Compound, Space group, Theory, ΔHf [eV per atom], experiment
monoclinic In3Ir5S12, "C2/c, no. 15", r²SCAN+rVV10, -0.58, -
tetragonal TiW4Si3, "I4/mcm, no. 140", DFT (r2SCAN), -0.23, -
orthorhombic Mg2NiZnGeSi, "Pmm2, no. 25", DFT (r2SCAN), -0.22, -
orthorhombic K5(O2)Br3, "Pcca, no. 54", r²SCAN+rVV10, -1.66, -
monoclinic Ni7O10, "P2/m, no. 10", r²SCAN+U, -0.98, -
trigonal YTh2N3, "P-3m1, no. 164", DFT (r2SCAN), -1.78, -
rhombohedral Ca3Cd(O2)4, "R-3, no. 148", DFT (r2SCAN), -1.74, -
Sc2WO6, Pbcn, r²SCANh, -3.21, -
tetragonal PbSnTeSe, "P4/nmm, no. 129", r²SCAN+rVV10, -0.47, -
karrooite (MgTi2O5), Cmcm, DFT (r2SCAN), -3.27, "formation enthalpy = -2509 kJ/mol (298 K, NIST-JANAF thermochemical tables)"
rhombohedral Tc7C, "R-3, no. 148", DFT (r2SCAN), 0.01, -
AgCuO2, P2/m, r²SCAN+U, -0.50, -
Si2OS3, C2, r²SCAN+D4, -1.25, -
tetragonal SrCuAsF, "P4/nmm, no. 129", r²SCAN+rVV10, -1.98, -
RbCuCdTe2, Pnma, HSE06+D3, -0.64, -
orthorhombic MgIr3O8, "Cmmm, no. 65", DFT (r2SCAN), -1.26, -
tetragonal CrAlSi, "I4mm, no. 107", DFT (r2SCAN), -0.15, -
tetragonal LuY2Au6, "I4/mmm, no. 139", DFT (r2SCAN), -0.91, -
orthorhombic La4Cu2O9, "Pbcn, no. 60", r²SCAN+U, -2.77, -
monoclinic CsGaTe2, "C2/c, no. 15", r²SCAN+rVV10, -0.90, -
MgNbTe2Cl, P3m1, HSE06+D3, -1.02, -
pseudobrookite-type Al2TiO5, -, hybrid DFT (HSE06), -3.16, formation enthalpy = -2625.5 kJ/mol (298 K)
tetragonal Sc3Ru4Sn, "P4/mmm, no. 123", DFT (r2SCAN), -0.54, -
monoclinic YbIr4Ge2P10, "C2/m, no. 12", DFT (r2SCAN), -0.75, -
AgCuSc2Te4, R3m, hybrid DFT (HSE06), -0.97, -
trigonal ZnAlON, "P3m1, no. 156", DFT (r2SCAN), -1.69, -
ScSe2, C2/m, DFT (r2SCAN), -1.58, -
rhombohedral Nb2O3F3, "R-3m, no. 166", DFT (r2SCAN), -3.14, -
triclinic CoNi3H6, "P1, no. 1", DFT (r2SCAN), 0.08, -
Ti2MoCu, P4/nmm, DFT (r2SCAN), -0.11, -
orthorhombic CaYbCdSb2, "Cmc2_1, no. 36", r²SCAN+rVV10, -0.92, -
cinnabar HgTe, P3121, DFT (r2SCAN), -0.17, "HgTe (F-43m): formation enthalpy = -33.9 kJ/mol, or -0.176 eV/atom (298 K)"